Computed values

1. monoclinic NaO3Cl in P2_1/m: vdW-DF-C09 volume per atom 13.4 Å³/atom; vs experiment: NaO3Cl (P21/c): volume = 14.67 Å³/atom (diffraction)
2. trigonal InGaNAs in P3m1, (11-20) face, 3.8 Å slab: PET-MAD-S 1.6 (machine-learned potential) surface energy σ 0.49 J/m2
3. CsRb3Au7Sn2 in R3m: PET-OMat-S (machine-learned potential) S-wave velocity of the polycrystalline material 1.129 km/s, Debye temperature from elastic wave velocities 119.1 K
4. ZrTi3Si8 in C222: DFT (LDA) electronic density of states near the Fermi level (within about 0.4 eV) 0.357 states/eV per atom
5. orthorhombic ordered Cd0.8Zn0.2Te in Imm2: PET-MAD-S 1.6 (machine-learned potential) bulk modulus B 39 GPa
6. tetragonal silver(II) oxide: DFT-PBEsol lattice parameter along the a axis 6.754 angstrom, cell parameter along the c axis 9.234 angstrom; vs experiment: a = 6.833, c = 9.122 Å (tetragonal, neutron powder diffraction)
7. SnGe7Si4 in P3m1, P substituting for Si (site 4 of 4), 1 in 12: GFN1-xTB (tight binding) calculated E_LUMO − E_HOMO 0.000 eV
8. trigonal HfSn2S5Se in P3m1, neutral tin interstitial, vs. pure elements, 36 atoms/cell: r2SCAN+rVV10 (remark: doubtful: it includes the strain energy of another functional's geometry) E_form 0.72 eV
9. hexagonal WPb2 intermetallic in P6_222, (0001) face, 5.1 Å slab: DFT-PBE E_vac − EF 3.81 eV
10. tetragonal HgCr2S4 (mercury chromium sulfide) in I4_1/amd, mercury-site copper, substituted fraction x = 1/4: BLYP net spin magnetization integrated over the cell 22.97 μB, largest local spin magnetic moment μ_spin 2.766 μB
11. rhombohedral Ba2MgB6O12 in R-3, barium-site sodium, substituted fraction x = 1/4: MACE-MPA-0 (machine-learned potential) substitutional energy 4.14 eV
12. monoclinic W2MoS3Se3 in Cm, two-dimensional crystal, 2-layer stack: MACE-MPA-0+D3(BJ) (machine-learned potential) energy of cleavage 0.52 J/m2
13. orthorhombic ordered In1.5Al0.5NP in Cmm2, indium-site mercury (site 2 of 2), 16.7% Hg-doped: DFT-PBE lattice parameter along the a axis 7.152 angstrom, b-axis length 7.754 angstrom, cell parameter along the c axis 5.520 angstrom, average of the 4 shortest interatomic distances from the doping site 2.457 angstrom, change in cell volume per atom -0.091 %
14. CoFe intermetallic, slab cut parallel to the (110) plane, approximately 10 Å thick, with Pt on the outermost Fe sites: DFT-PBE electronic density of states near the Fermi level (within about 0.2 eV) 0.890 states/eV per atom, spin polarisation near the Fermi level -56.45 %, largest local spin magnetic moment μ_spin 2.759 μB
15. trigonal HfSnS4 (hafnium tin sulfide) in P3m1, neutral tin vacancy, vs. pure elements, 24 atoms/cell: DFT (r2SCAN) (remark: doubtful: it includes the strain energy of another functional's geometry) E_form 4.04 eV
16. monoclinic ordered Cd0.5Zn0.5Cl2 in C2/m, two-dimensional crystal, 1-layer: PBEsol+D3(BJ) ΔHf -1.21 eV atom⁻¹
17. Ti2CSi in Pmm2, neutral Si vacancy, under +0.8% of biaxial strain in the (001) plane (on the ordered crystal's own axes), 32-atom cell, from the pure elements: PET-OMAD-S (machine-learned potential) (remark: doubtful: the cell isn't fully relaxed) E_form 1.96 eV
18. orthorhombic ordered Cd0.5Zn0.5O in Pmm2, neutral zinc vacancy, biaxially strained by +1% in the (100) plane (ordered-cell indices), supercell of 32 atoms: DFT-PBEsol (remark: doubtful: the moment doesn't fit the electron count, so bands are partly filled on this k-mesh) net spin magnetization integrated over the cell 1.63 μB, largest local spin magnetic moment μ_spin 0.177 μB
19. Bi3SbTe4Se2, sheet: DFT (LDA) CBM depth below vacuum 4.77 eV
20. hexagonal ordered In0.5Ga0.5S0.5Se0.5 in P6_3mc, two-dimensional crystal, 2-layer stack: r2SCAN+D3(BJ) mean distance to the closest neighbouring atom 2.491 angstrom, thickness d from the bottommost to the topmost atom 13.13 angstrom, average interlayer spacing 8.166 angstrom
21. orthorhombic Ta5NbN6 (tantalum niobium nitride) in Pmm2, neutral nitrogen vacancy (site 3 of 4), vs. pure elements, 24 atoms/cell: DFT (r2SCAN) E_form 5.16 eV
22. monoclinic W2MoGe2Si4 in Cm, silicon-site gallium (next to 2 Ge, 3 Mo, 3 Si and 2 W), substituted fraction x = 1/12: vdW-DF-cx (remark: doubtful: it includes the strain energy of another functional's geometry) substitutional energy 0.52 eV
23. cubic ordered K0.5Na0.5Ta0.5Nb0.5O3 in F-43m, niobium-site molybdenum, substituted fraction x = 1/4: DFT-PBEsol (remark: doubtful) substitutional energy 2.75 eV
24. β-silicon nitride in P6_3/m, (0001) face, 7.3 Å slab: DFT-PBEsol surface energy σ 2.90 J/m2; vs experiment: Si3N4 (phase not stated): mean surface energy = 1.8 J/m² (clean powder)
25. tetragonal RuNiSi2 (ruthenium nickel silicide) in P4/mmm, (110) face, 4.1 Å slab: DFT-PBE E_vac − EF 4.94 eV
26. 4H hexagonal silver, substitutional cadmium impurity (site 2 of 2), substituted fraction x = 1/36: PET-OMAD-S (machine-learned potential) substitutional energy -0.25 eV
27. cubic MgO (magnesium oxide) in Fm-3m, (001) face, 17.0 Å slab: DFT (r2SCAN) (remark: doubtful: it includes the strain energy of another functional's geometry) surface energy σ 1.17 J/m2; vs experiment: surface energy = 1.15 J/m² (single crystal, (001) face, 298 K, in air, cleavage)
28. AlScO3 in R32: SevenNet-l3i5 (machine-learned potential) bulk modulus B 196 GPa; vs experiment: AlScO3 (GdFeO3-type perovskite, Pnma): bulk modulus = 218 GPa (isothermal, from high-pressure compression)
29. orthorhombic Mo2Pt3Pd intermetallic in Pmm2, (110) face, 9.0 Å slab: DFT-PBEsol mean distance to the closest neighbouring atom 2.628 angstrom, vertical distance between the film's topmost and bottommost nuclei 6.849 angstrom, minimum interatomic distance 2.501 angstrom
30. orthorhombic ordered Ta0.5Nb0.5As in Imm2, (010) face, 3.4 Å slab: hybrid DFT (HSE06) CBM depth below vacuum 4.84 eV
31. monoclinic In2GaAs3 (indium gallium arsenide) in Cm: hybrid DFT (HSE06) calculated band gap 0.61 eV
32. trigonal SnI2 (tin(II) iodide) in P-3m1: HSE06+D3(BJ) calculated band gap 2.29 eV; vs experiment: SnI2 (C2/m): band gap = 2.4 eV